DFT results

According to DFT (r2SCAN), SrLuAgSe3 (Cmcm) has a theoretical Eg (direct) of 2.002 eV.

According to DFT (LDA), tetragonal CaPt₃Ga₄ (P4/mmm) has a DOS within ~0.2 eV of EF of 0.417 states/eV per atom.

According to PET-OMat-S (machine-learned potential), Hf2WIn (P4/mmm) has a V/N of 20 Å^3/atom.

According to DFT-PBEsol, orthorhombic HfScRh₂Cu₂Si₄ (C222) has a V/N of 15 Å^3/atom.

At the WC level, Fe3Ge (Fm-3m) shows a DOS within ~0.2 eV of EF of 0.862 states/eV per atom, a Fermi velocity averaged over the Fermi surface of 2.911 10⁵ m/s, a DOS spin polarization near EF of -17.81 % and a maximum spin magnetic moment on a single atom of 2.560 Bohr magnetons. Measurements on Fe3Ge (Pm-3m) find an ordered moment of 2.2 μB (for Fe, magnetization and Mossbauer spectroscopy).

At the DFT (r2SCAN) level, hexagonal close-packed Al (+2.4% shear, axes [11̄00] and [0001]) (remark: without LO-TO splitting) shows an ω_max(Γ) of 340 cm^-1.

At the DFT-PBEsol level, Cs2AgCl7 (I4/mmm) shows a min. optical phonon freq. at Γ (imag. as negative) of 33.71 cm^-1.

According to DFT-PBEsol, Be2Zn2Te3S (Cm) has a V/N of 23 Å^3/atom.

At the DFT-PBEsol level, rhombohedral InAl₄P₂Sb₃ (R3m) (4 GPa) shows a V/N of 25 Å^3/atom.

At the PET-OMAD-S (machine-learned potential) level, orthorhombic SiO₂ (C222₁) (6 GPa) shows a bulk elastic modulus of 48 GPa. Experimentally, SiO2 (amorphous, fused silica) at ambient pressure has a bulk modulus of 37 GPa (298 K, adiabatic).

At the DFT (r2SCAN) level, hexagonal FeS (P6₃/mmc) (remark: without LO-TO splitting) shows an ω_max(Γ) of 358 cm^-1.

According to GLLB-SC, orthorhombic Pb₂MgSSe₂ (Imm2) has a theoretical Eg (direct) of 1.859 eV.

According to PET-OMat-S+D3(BJ) (machine-learned potential), orthorhombic H₅NCl₂ (Imm2) (8 GPa) has a V/N of 10 Å^3/atom.

At the PET-OMat-S (machine-learned potential) level, tetragonal Rb₂NaLiS₂ (P4̄m2) shows a V/N of 27 Å^3/atom.

At the hybrid DFT (HSE06) level, Mg2CoZnCu2 (C2/m) shows a V/N of 14 Å^3/atom.

According to PET-OMat-S+D3(BJ) (machine-learned potential), monoclinic Ca₄Mg₂SSe₅ (C2/m) has a Hill shear modulus of 36.95 GPa, a modulus of elasticity (Hill average) of 91.23 GPa, a highest Γ-point phonon frequency of the simulation cell of 285.6 cm^-1, a Mg₆SSe₅–Ca₆SSe₅ mixing energy (C2/m endmembers as reference) of 28.69 meV per atom, a Poisson's ratio νH in the Hill approximation of 0.234 and a polycrystalline longitudinal sound velocity of 5.293 km/s.

At the hybrid DFT (HSE06) level, monoclinic SiN₃Cl (P2₁/m) shows a theoretical Eg (direct) of 3.115 eV.

At the DFT (r2SCAN) level, trigonal Cs₃Br₂I (P3̄m1) (remark: without LO-TO splitting) shows an ω_max(Γ) of 90 cm^-1.

At the DFT-PBEsol level, AgScS2 (P3m1) shows an E_form of -1.2 eV per atom.

At the r2SCAN+D3(BJ) level, orthorhombic CsNa₂H₂F (Immm) shows an εs of 8.

According to DFT-PBEsol, monoclinic In₃Se₂S₂ (C2/m) (-3% equibiaxial strain in (001)) has a min. optical phonon freq. at Γ (imag. as negative) of 58.05 cm^-1.

According to PET-OMat-S (machine-learned potential), tetragonal Cu₂ZnSnS₄ (I4̄2m) (uniaxial strain ∥ [100]: +0.75%) (remark: without LO-TO splitting) has an ω_max(Γ) of 326 cm^-1. Experimentally, unstrained Cu2ZnSnS4 (I-4) has a highest zone-centre phonon of 352 cm⁻¹ (single crystal, polarised Raman scattering).

According to PET-OMat-S (machine-learned potential), cubic Mg₄HfSnO₈ (F4̄3m) (remark: without LO-TO splitting) has an ω_max(Γ) of 750 cm^-1.

At the PET-OMat-S (machine-learned potential) level, HfCo3 (Pm-3m) (remark: without LO-TO splitting) shows an ω_max(Γ) of 235 cm^-1.